Computed values

Task: estimate the HSE06 result for SnCu$_2$S$_2$Te (Imm2, orthorhombic).
Answer: calculated band gap 1.05 eV

Q: What does HSE12 give for C$_{22}$F$_{14}$ (P2$_1$/c, monoclinic) (-1% biaxial strain parallel to (010))?
A: The calculated band gap is 1.31 eV.
In experiments on C22F14 (P21/c), the band gap is 2.5 eV (film, 10 nm).

Q: What does HSE06 give for AgBaPO$_4$ (P$\bar{4}$2c, tetragonal)?
A: The calculated band gap is 3.98 eV.

Q: What does PBEsol give for Ti3ZrBi2P2 (P3m1) (P3m1 order with 27% unlike pairs)?
A: The calculated band gap is 0.00 eV.

Q: What does r2SCAN+D3(BJ) give for C$_{28}$H$_{22}$O$_2$S$_4$ (P2$_1$/c, monoclinic) (P = 1.5 GPa)?
A: The calculated band gap is 1.12 eV.

Q: What does DSH give for NaCl$_3$ (R$\bar{3}$m, rhombohedral) (under uniaxial strain of -0.5% in the [1$\bar{1}$00] direction)?
A: The calculated band gap is 5.36 eV.

Q: What does HSE06 give for Ti$_3$SiB (Cmcm, orthorhombic) (P = 4 GPa)?
A: The calculated band gap is 0.00 eV.

Task: estimate the PBEsol result for HfWSi2C4 (P3m1) (P3m1 order with 30% unlike pairs).
Answer: calculated band gap 0.00 eV